Simulation summary

Compound & Symmetry & Method & V/N [Å³/atom] & measured \\
\hline
Tl4Al3Ge3O12Cl & P3 & r²SCAN & 17.9 & - \\
CaMg & Pm-3m & r²SCAN & 31.3 & - \\
CaLu2PbPo2 & P-3m1 & GGA-PBEsol & 30.4 & - \\
KIO2F2 & Pca21 & r²SCAN & 17.5 & volume 17.53 Å³/atom (diffraction) \\